DFT (PBEsol) gives AgAlTe2 (Cm) (remark: doubtful: it relaxed to a cell whose proportions differ from the given one's by over 8%) a volume of 30.5 Å³/atom. In the lab, AgAlTe2 (I-42d) shows a volume of 29.31 Å³/atom (diffraction).